Compound, Space group, Case, experimental value, Functional, Result
CaGa3, "Pm-3m, No. 221", "wavelength: 633, thickness: 10", -, DFT (PBEsol), minimum plasma frequency over polarization directions 7.49 eV; power reflection coefficient at 633 nm 83 %; −ε1/ε2 at 633 nm 1.55; L* 93; CIELAB red–green component 0.00; b* component in CIE L*a*b* color space 1
La4Ac2O6Te3, "I4/mmm, No. 139", -, -, DFT (r2SCAN), enthalpy of formation -3.3 eV atom⁻¹
Li2OsP2, "P4/mbm, No. 127", -, -, DFT (r2SCAN), crystal density 6.30 g/cm^3; energy relative to competing phases 38 meV/atom; atomization energy per atom 4.23 eV atom⁻¹; total density of states (TDOS) at EF 0.22 per eV per atom
CaAg2HgCl6, "R-3, No. 148", -, -, r2SCAN+rVV10, enthalpy of formation -1.3 eV atom⁻¹
CrB-type ThRu, -, -, -, "r2SCAN, for the best-conducting or the mean polarisation", energy of the first plasmon for the polarisation of highest conductivity or averaged over polarisations 13.24 eV
orthorhombic CaBr2, -, -, -, r2SCAN+rVV10, computed Eg^dir 5.09 eV
LuOs3B2, "P6/mmm, No. 191", temperature: 300, volume = 13.16 Å³/atom (diffraction), "self-consistent phonons (a learned potential corrected by r2SCAN, on DFT's structure as the potential relaxed it when warm)", "lowest static mode wavenumber in the superlattice at 300 K from SCPH using an r2SCAN-corrected machine-learned force field 18 cm^-1; lowest static phonon frequency among unit-cell-doubling modes at 300 K from SCPH using an r²SCAN-corrected interatomic potential 18 cm^-1; lowest static optical phonon frequency at Γ (SCPH, r²SCAN-corrected potential, 300 K) 21 cm^-1; degree of anharmonicity at 300 K with zero-point vibrations included (SCPH, ML potential corrected to r2SCAN) 0.24; equilibrium volume at 300 K (SCPH, r2SCAN-corrected MLIP) 13.22 A^3/atom; vibrational contribution to the free energy at 300 K by SCPH with an interatomic potential corrected to the r2SCAN level -2.8 meV/atom"
TaNb2O3, "P4/mmm, No. 123", "wavelength: 633, thickness: 10", -, DFT (r2SCAN), "CIE 1976 a,b chroma 5; α_sol (flat surface) 43 %; T_vis (daylight, 10 nm thick film) 23 %; hyperbolic window width ΔE 0.00 eV; reflectance contrast between polarisations at 633 nm 3 points"
Lu3GaO6, "Cmc21, No. 36", -, -, "r2SCAN, averaged at 300 K", average hole effective mass 2.57 mₑ
KLiZnS2, "I-4m2, No. 119", -, -, DD-r2SCANH with spin-orbit coupling, Eg^dir − Eg (DD-r2SCANH) 0.04 eV
MgBeSe2, "I-42d, No. 122", -, -, r2SCAN+rVV10, computed bandgap energy 3.2 eV
KGeP, "P63mc, No. 186", -, -, DFT (r2SCAN), V/N 25 A^3/atom